With PBE0@PBE, we obtain for a sheet of 3R-MoS2 [R3m] (5 layers) (remark: doubtful) an ionisation energy of 5.83 eV. Experimentally, MoS2 (2H monolayer, P63/mmc) has an ionisation energy of 6.02 eV (monolayer, UPS). Calculations on the point defect V_P⁰ in trigonal In3NPSb [P3m1] (cell size N_atoms = 24) with WC yield a DOS near EF (about ±0.4 eV) of 0.281 states/eV per atom. With r²SCAN0, we obtain for the orthorhombic ZrTiO4(100) surface [Pmma] (thickness t = 7.8 Å) a computed Eg (direct) of 5.593 eV. In experiments on bulk ZrTiO4 (alloy, Pbcn), the band gap is 3.65 eV (diffuse reflectance at room temperature). With HSE06@PBE, we obtain for the wurtzite SiC(10-10) surface (hydrogen-terminated film, 13.4 Å thick) an ionisation energy of 5.51 eV. With LDA, we obtain for Mo2CoNi [Pmmm] a DOS near EF (about ±0.2 eV) of 0.770 states/eV per atom and an average Fermi velocity of 3.737 10⁵ m/s. Calculations on the tetragonal TaNbC2(110) surface [P4/mmm] (thickness t = 6.7 Å) with PBEsol yield a γ_surf of 1.78 J/m². With r²SCAN+D3(BJ), we obtain for trigonal W2Mo2S5Se3 [P3m1] a lattice parameter along the a axis of 3.217 Å and a c-axis lattice parameter of 25.23 Å. With r2SCAN, we obtain for the point defect Ag_Pd in Pd (1 out of 27) (remark: doubtful) a DOS near EF (about ±0.4 eV) of 1.497 states/eV per atom. With PBEsol, we obtain for the wurtzite CdSe(10-10) surface [P63mc] (thickness t = 3.7 Å) a γ_surf of 0.27 J/m². With PBEsol, we obtain for a (001) slab of NiO (~10 Å thick, outermost Ni replaced by Cu) a mean nearest-neighbour distance of 1.977 Å, a thickness t measured between outermost atomic centres of 8.630 Å and a distance from a substituted site to the nearest host atom in the film of 2.056 Å. With PBE+D3(BJ), we obtain for the point defect P_Se (next to 3 Hf) in trigonal HfZrS3Se [P3m1] (1 out of 6) a substitution energy E_sub of 2.16 eV. Calculations on a (11-20) slab of InGaN2 (film thickness ~8 Å, plane indexed on the ordered lattice) with SCAN yield an electron affinity χ of 4.62 eV. Calculations on the point defect As_Si in alpha-Pt2Si (1 out of 8) with PET-OMAD-S (machine-learned potential) (remark: doubtful) yield a substitution energy E_sub of 2.12 eV. With HSE06@PBE, we obtain for monoclinic Ga6TeSe5 [Cm] a computed width of the largest electronic gap close to EF of 1.317 eV and a computed energy gap between occupied and unoccupied states of 1.317 eV. Calculations on a sheet of BiSbSeTe2 [P21/m] (2 layers) with HSE06 yield a computed band gap of 0.73 eV. With CHGNet 0.3.0 (machine-learned potential), we obtain for the rhombohedral CoAl(11-20) surface [R-3m] (thickness t = 4.1 Å) a γ_surf of 1.75 J/m².